Computed values

DFT (r2SCAN) gives Mn3FeAl4 in P4/mmm (elements: metals) a minimum anti-site pair energy of 0.12 eV.
DFT (r2SCAN) predicts that HfMoO4 in Cmmm has a maximum magnetic moment on an individual atom of 1.13 μ_B and a saturation magnetization of 0.32 T.
DFT (r2SCAN) gives Gd(SeO3)Cl in Pnma (remark: the magnetic order is undecided) a magnetic moment per atom of 0.00 μ_B/atom.
DFT (r2SCAN) gives Al2Hf5N3 in R-3m a computed bandgap of 0.00 eV.
DFT (r2SCAN) gives a (011)-oriented surface of CaIr2B2 in Fddd a surface energy of 1.94 J m-2.
G0W0@r2SCAN predicts that orthorhombic GeS in Pnma (start: r²SCAN) has a lowest direct QP gap from one-shot GW starting from r2SCAN of 1.87 eV and a r2SCAN-based G0W0 direct–fundamental gap difference of 0.16 eV. In experiments on it, the smallest direct gap is 1.6 eV (single crystal, room-temperature absorption).
DFT (r2SCAN) predicts that Rb2Ga2Sb2O7 in P-3m1 has a shear elastic modulus of 22 GPa and a Young modulus of 56 GPa.
the study of adsorption in HSE06+D4 (starting from r2SCAN's structures) predicts that the (211) surface of Hf2CuGe2 in P4/mbm has a H* adsorption energy ΔE_ads (hybrid DFT, HSE06+D4) of -1.171 eV, a HSE06-D4 adsorption energy of CO of -2.22 eV and an E_ads(H) − E_ads(CO) (HSE06+D4) of 1.05 eV.
r2SCAN+rVV10 predicts that KInSe2 in I4/mcm has an enthalpy of formation of -1.11 eV/atom.
DFT (r2SCAN) predicts that YFe10Si2 in Immm has a shear elastic modulus of 82 GPa and a Young modulus of 205 GPa.
DFT (r2SCAN) predicts that Ca2Rh12Sb7 in P-6 has a shear elastic modulus of 38 GPa and a Young modulus of 104 GPa.
DFT (r2SCAN) predicts that ordered Zr0.5Ti0.5Ni in Amm2 has a shear elastic modulus of 31 GPa and a Young modulus of 86 GPa.